Computed values

orthorhombic copper nickel manganese oxide CuNiMnO4 (space group Imma) by r2SCAN meta-GGA → mean atomic volume 9.9 Å3/atom
LuCoB2 (space group Pnma) by DFT (PBE) → enthalpy of formation -0.59 eV per atom
tetragonal potassium copper carbide KCuC2 (space group P42/mmc) by DD-r2SCANH with spin-orbit coupling → Eg^dir − Eg (DD-r2SCANH) 0.00 eV
monoclinic potassium nickel oxide K3NiO3 (space group C2/m) by r2SCAN+rVV10 → mean atomic volume 17.0 Å3/atom
orthorhombic Co-Ni-Pt compound CoNiPt5 (space group Amm2) by r2SCAN meta-GGA → maximum local magnetic moment 2.32 μ_B, Js 0.53 T, magnitude of the spin polarization at the Fermi level 27 %, E(lowest non-FM order) − E(FM) 3 meV per magnetic atom
rhombohedral manganese oxide Mn5O8 (space group R-3) by r2SCAN+U → enthalpy of formation -1.95 eV per atom
cubic radium zirconium selenide RaZrSe3 (space group Pm-3m) by r2SCAN+rVV10 → ρ_calc 6.31 g/cm^3, energy relative to competing phases 34 meV/atom, cohesive energy Ec 5.03 eV per atom
monoclinic barium lanthanum sulfide BaLa2S4 (space group Pm) by r2SCAN meta-GGA → ρ_calc 3.87 g/cm^3, cohesive energy Ec 5.53 eV per atom [measured: BaLa2S4 (Th3P4 type, I-43d): density 5.09 g/cm³ (X-ray density)]
CsMn2N2 (space group I4/mmm) by r2SCAN meta-GGA → energy relative to competing phases 19 meV/atom, DOS at the Fermi level 0.90 per eV per atom
tetragonal lithium silver gallium sulfide LiAgGa2S4 (space group I-4) by HSEsol → calculated band gap 3.20 eV
fluorite calcium difluoride by HSE06 hybrid DFT → calculated minimum direct band gap 9.80 eV [measured: smallest direct gap 11.7 eV (fluorite, single crystal, Γ15-Γ1 interband transition, above exciton peak, reflection spectra)]
cubic rubidium lithium copper chloride Rb2LiCuCl6 (space group Fm-3m) by r2SCAN meta-GGA → mean atomic volume 24.0 Å3/atom
double perovskite Lu2NiMnO6 by r2SCAN meta-GGA → maximum local magnetic moment 2.56 μ_B, Js 0.00 T, E(lowest non-FM order) − E(FM) -1 meV per magnetic atom [measured: saturation moment per atom 0.52 μB (2.5 K, magnetometry)]
monoclinic dichromium pentafluoride (Cr2F5) (space group C2/m) by r2SCAN+U → ρ_calc 3.17 g/cm^3, energy relative to competing phases 53 meV/atom
Si3O4BrCl3 (space group C2) by DD-r2SCANH with spin-orbit coupling → calculated band gap 9.35 eV
orthorhombic Sn2OF2 (space group Amm2) by HSE06+D3 → enthalpy of formation -1.79 eV per atom